compound & symmetry & measured & method & remark & formation energy [eV per atom] \\
\hline
GeMnP$_2$ & I$\bar{4}$2d & - & r²SCAN & - & -0.27 \\
YbPO4 & I41/amd & formation enthalpy -1937 kJ/mol, or -3.346 eV/atom (powder, 298 K, oxide-melt drop solution calorimetry) & BLYP & - & -2.73 \\
cubic NiSe$_2$ & - & formation enthalpy -108.9 kJ/mol, or -0.3762 eV/atom (298 K, quoted from Gmelin's Handbook of Inorganic Chemistry) & MS2 & - & -0.34 \\
AlInP$_2$ & I$\bar{4}$2d & - & RPBE & - & -0.43 \\
low-temperature GeS$_2$ & Fdd2 & GeS2 (phase not stated): formation enthalpy -125.4 kJ/mol (298 K) & HSE & it relaxed far from the starting structure & -0.39 \\
cementite-type Pd$_3$Si & - & formation enthalpy -253 kJ/mol, or -0.655 eV/atom (298 K) & BEEF-vdW, with its ensemble's spread & - & -0.57 \\
CsBa2SnS4Cl & P21/c & - & rVV10 & - & -1.69 \\
tetragonal AuCl$_3$Cs perovskite & I4/mmm & - & BEEF-vdW & - & -1.21 \\
CeCoIn5 & P4/mmm & - & rev-vdW-DF2 & - & -0.26 \\
Cs$_2$Ge$_3$MgSe$_8$ & P2$_1$2$_1$2$_1$ & - & r2SCAN+rVV10 & - & -0.84 \\
B$_2$Fe$_2$O$_5$ & P$\bar{1}$ & - & BEEF-vdW & - & -1.74 \\
orthorhombic CuTe & - & formation enthalpy -23.5 kJ/mol (give or take 0.016, at 298 K, from the electromotive force of cells) & PBE0 & - & -0.14 \\
Ba2BiFeS5 & Pnma & - & B3LYP & - & -1.44 \\
MnP-type IrSi & Pnma & formation enthalpy -127.6 kJ/mol (powder, high-temperature mixing calorimetry) & r²SCAN & - & -0.73 \\
HfRh & Pm-3m & formation enthalpy -191.6 kJ/mol (experimental value quoted from Topor and Kleppa) & AM05 & - & -0.82 \\
Ni2P & P-62m & formation enthalpy -0.636 eV/atom (298 K) & vdW-DF-cx & - & -0.52 \\